First-principles data

Mn₂PoTe in P6̄m2 was studied in r2SCAN+rVV10, where its largest atomic magnetic moment equals 4.36 μ_B, its J_s equals 0.00 T and its FM stabilisation energy against the most favourable competing order equals -148 meV per magnetic atom.

Within r2SCAN meta-GGA, V₅P₃N in P6₃/mcm is found to have a magnetization M of 0.0 μB/atom.

Ba2SbCl in P21/c was studied in r2SCAN+rVV10, where its magnetization M equals 0.0 μB/atom.

ScRh₆P₄ in P6̄m2 was studied in r2SCAN meta-GGA, where its calculated density equals 8.58 g cm⁻³, its energy above the lowest-energy combination of other phases equals 54 meV/atom, its cohesive energy E_c equals 5.51 eV per atom and its electronic density of states at the Fermi level N(E_F) equals 0.41 per eV per atom.

Within rev-vdW-DF2, alpha-NaOH in Cmcm is found to have a formation energy per atom of -1.4 eV per atom. In experiments on NaOH (Cmcm), the formation enthalpy is -426.6 kJ/mol, or -1.474 eV/atom (α, 298 K).

Re(PO₄)F in P1̄ (transition: Néel) was studied in r2SCAN+rVV10 fit to orders, where its θ_CW (fit to energies of magnetic configurations) equals -104 K, its magnon band width W_mag (fit to spin configurations) equals 24 meV and its magnon velocity from energy mapping equals 8.0 km/s.

Within r2SCAN+U, Na₂Li₃Fe₅O₁₀ in Pm is found to have a formation energy per atom of -1.8 eV per atom.

MgCrP2O7 in P-1 was studied in r2SCAN+U, where its average volume per atom equals 12 Å³ per atom.

Within DFT (PBE), EuCo2P2 in I4/mmm is found to have a largest atomic magnetic moment of 6.67 μ_B, a J_s of 0.00 T, an unsigned degree of spin polarisation at E_F of 0.0 % and a FM stabilisation energy against the most favourable competing order of -4 meV per magnetic atom.

hexagonal perovskite BaNiO₃ was studied in r2SCAN+U, harmonic, where its lowest q = 0 optical phonon wavenumber at the r2SCAN+U level (negative for an unstable mode) equals 33 cm^-1, its r2SCAN+U maximum zone-center phonon frequency without the nonanalytic correction equals 647 cm^-1, its lowest phonon frequency at cell-doubling wave vectors (r2SCAN+U, negative if imaginary) equals -18 cm^-1, its lowest phonon frequency ω_min in r2SCAN+U (negative if imaginary, otherwise set to 0) equals -18 cm^-1 and its maximum phonon frequency ω_max calculated with r²SCAN+U equals 668 cm^-1.

Cs₂MoCl₄ in P4/mmm was studied in HSE06 hybrid DFT, where its formation energy per atom equals -1.6 eV per atom.

CoMnS₂ in P4̄m2 was studied in r2SCAN meta-GGA, where its largest atomic magnetic moment equals 4.07 μ_B, its J_s equals 0.30 T and its FM stabilisation energy against the most favourable competing order equals -228.9 meV per magnetic atom.

Within r2SCAN meta-GGA, Th₃NbInSn₄ in Cmcm is found to have an energy above the lowest-energy combination of other phases of 30 meV/atom and an electronic density of states at the Fermi level N(E_F) of 0.54 per eV per atom.

LaAgNb₂O₇ in I4̄m2 was studied in HISS, where its calculated HISS band gap equals 3.28 eV and its calculated HISS minimum direct gap minus fundamental gap equals 0.00 eV.

MnZn₃ in P6₃/mmc was studied in r2SCAN meta-GGA, where its largest atomic magnetic moment equals 3.73 μ_B, its J_s equals 0.76 T, its unsigned degree of spin polarisation at E_F equals 31 % and its FM stabilisation energy against the most favourable competing order equals 23 meV per magnetic atom. As measured, MnZn3 (α) has an ordered moment of 2.5 μB (for Mn, neutron diffraction).

Within HSEsol, KMgP in P213 is found to have a calculated minimum direct band gap of 2.06 eV, a calculated density of 1.93 g cm⁻³ and an energy above the lowest-energy combination of other phases of 177 meV/atom.

Ba₅Sr₂Pd in I4/m was studied in r2SCAN meta-GGA, where its calculated density equals 3.80 g cm⁻³, its cohesive energy E_c equals 2.35 eV per atom and its electronic density of states at the Fermi level N(E_F) equals 1.06 per eV per atom.

CsPbSb in Imm2 was studied in DFT (PBEsol), where its formation energy per atom equals -0.3 eV per atom.

Cs₂HgSn in C2 was studied in r2SCAN meta-GGA, where its calculated density equals 4.93 g cm⁻³, its energy above the lowest-energy combination of other phases equals 33 meV/atom and its cohesive energy E_c equals 1.59 eV per atom.

Eu₂CoGa₇ in Amm2 was studied in DFT (PBE), where its magnetization M equals 0.0 μB/atom.

SrSnSe2 in P21/c was studied in r2SCAN+rVV10, where its magnetization M equals 0.0 μB/atom.

BaAgSb in P4/nmm was studied in r2SCAN+rVV10, where its calculated density equals 6.59 g cm⁻³, its energy above the lowest-energy combination of other phases equals 92 meV/atom, its cohesive energy E_c equals 3.56 eV per atom and its electronic density of states at the Fermi level N(E_F) equals 0.06 per eV per atom.

Within r2SCAN+rVV10, tetragonal YOCl in P4/nmm is found to have an average volume per atom of 17 Å³ per atom. When it is measured, the volume is 16.75 Å³/atom (diffraction).

LaMnO₃ in P2₁/c was studied in r2SCAN+U, where its formation energy per atom equals -3.0 eV per atom. As measured, LaMnO3 (Pnma) has a formation enthalpy of -1425 kJ/mol (298.15 K, experimental standard enthalpy).